DFT results

LDA predicts that PtCu₂Al in Cmmm has a theoretical band gap of 0.00 eV. HSE06@PBE gives strontium nitride chloride in R3̄m ((0001) in-plane biaxial strain of -1%) a theoretical band gap of 3.00 eV. PBE0@PBE gives Li12Au4SO11 in Amm2 (+1.5% uniaxial strain along [010]) (remark: doubtful: the step to a band edge, which was taken from another method's bands, may not hold here) a theoretical band gap of 3.47 eV. r2SCAN gives PbCaTi₂O₆ in P4/mmm a theoretical band gap of 2.29 eV. HSE06@PBE predicts that Zr₃Ge₃N₈ in Imm2 (+1% [001] uniaxial strain) has a theoretical band gap of 1.74 eV. HSE03 predicts that ordered Zr₀.₂₅Hf₀.₇₅O₂ in P2/m has a theoretical band gap of 5.10 eV. PBE gives Nd₂MnO₄ in I4/mmm a theoretical band gap of 0.00 eV. B3LYP predicts that Pb2TiSnO6 in Pmm2 (+1% biaxial strain in the (001) plane) has a theoretical band gap of 3.47 eV. vdW-DF2 gives Ti₂HfCN₂ in P3m1 (+2% (0001) biaxial strain, out-of-plane dimension fixed) a theoretical band gap of 0.00 eV. PBE predicts that Ba₂ZrPbO₆ in P4/mmm has a theoretical band gap of 0.30 eV. PBE0@PBE predicts that Ga2TeSe in R3m (remark: doubtful: the step to a band edge, which was taken from another method's bands, may not hold here) has a theoretical band gap of 1.10 eV. In the lab, GaTe0.5Se0.5 (alloy, monoclinic, C2/m) shows a band gap of 1.8 eV (nanostructure, photoluminescence). LDA gives CuIrAl in Pmmm a theoretical band gap of 0.00 eV. WC predicts that NaHTeO₄ in P2₁/c has a theoretical band gap of 2.49 eV. PBE predicts that ordered InP₀.₆₂₅As₀.₃₇₅ in Pm (+2.4% [100] uniaxial strain, lateral dimensions fixed) has a theoretical band gap of 0.00 eV. WC gives α-quartz silica in P3₂21 a theoretical band gap of 5.81 eV. In the lab, SiO2 (P3221) shows a band gap of 9.0 eV (quartz, approximate). PBE gives Zn₄SnSe₅ in R3̄m a theoretical band gap of 0.00 eV. PBEsol0 predicts that 3C-SiC in F-43m (-1.5% biaxial strain in the (110) plane) has a theoretical band gap of 2.75 eV. As measured, unstrained SiC (beta, F-43m) has a band gap of 2.4 eV. HSE06@PBE predicts that GeSi₂ in Cm ((001) in-plane biaxial strain of +1.5%) has a theoretical band gap of 0.79 eV. PBEsol gives rutile ZnF2 in P42/mnm (+1.6% uniaxial strain along [100], other dimensions held) a theoretical band gap of 3.36 eV. Experimentally, unstrained ZnF2 (P42/mnm) has a band gap of 7.0 eV. WC predicts that ordered In₀.₅Ga₀.₅P₀.₅Sb₀.₅ in R3m ((0001) in-plane biaxial strain of +0.75%) has a theoretical band gap of 0.00 eV. GW (G0W0@PBE) gives InAlO₃ in Cm ((001) in-plane biaxial strain of -3%) a theoretical band gap of 3.41 eV. GW (G0W0@PBE) predicts that ordered Ge₀.₅Si₀.₅O₂ in Cmmm has a theoretical band gap of 4.94 eV. PBE0 predicts that ordered AlAs₀.₅P₀.₅ in R3m ((112̄0) in-plane biaxial strain of +1.5%) has a theoretical band gap of 2.55 eV. WC predicts that NaAgPdH₄ in P4₂/mmc has a theoretical band gap of 0.91 eV. LDA predicts that PbSnBi₂ in R3m (P = 6 GPa) has a theoretical band gap of 0.00 eV. SCAN predicts that RhFe in Pm3̄m (lattice fixed to that of CoFe) has a theoretical band gap of 0.00 eV. r2SCAN gives Ba2Mn2OSe2F2 in I4/mmm (spins alternating (101) planes) a theoretical band gap of 1.21 eV. LDA predicts that Sc6TeSe5 in P3m1 has a theoretical band gap of 0.00 eV. HSE06 gives H₄MnO₂BrCl in Cm (+0.5% [010] uniaxial strain) a theoretical band gap of 4.64 eV. PBEsol predicts that Bi3Sb2Te5 in R-3m (at 4.5 GPa) has a theoretical band gap of 0.00 eV. HSE06@PBE predicts that Li₇TaO₆ in R3 (+3% [0001] uniaxial strain) has a theoretical band gap of 6.49 eV. HSE06@PBE gives HfZr3S8 in I-42m (at 1.5 GPa) a theoretical band gap of 2.01 eV.